α-Zn3P2 in P42/nmc, #137, based on the r2SCAN crystal structure; CAM-B3LYP; calculated band-gap energy: 3.48 eV; vs measured: band gap = 1.5 eV
cubic GaP; HSE; ΔHf: -0.52 eV per atom; vs measured: formation enthalpy = -100.2 kJ/mol (zincblende, 298 K)
hexagonal BaSn5 in P6/mmm, #191; PBE0; ΔHf: -0.26 eV per atom
antifluorite Rb2O in Fm-3m; PBE0; calculated band-gap energy: 3.37 eV
KH3Se2O6 in Pbcn; r2SCAN+D4; calculated min. direct gap: 5.10 eV; vs measured: optical gap = 4.9 eV (single crystal, 298 K, approximate value, optical absorption edge)
triclinic TlInP2Se6 in P-1, #2; HSE06+D3 (remark: D3 may have made this false); mean atomic volume: 25.5 A^3/atom; vs measured: volume = 26.06 Å³/atom (175 K, diffraction)
cubic CrN; vdW-DF-cx; mean atomic volume: 8.5 A^3/atom; vs measured: volume = 8.92 Å³/atom (diffraction)
P-phase NaNbO3 in Pbcm; BEEF-vdW; cell length a: 5.600 angstrom; b: 5.665 angstrom; c lattice constant: 15.666 angstrom; vs measured: a = 3.898 Å (perovskite, on the paper's own axes)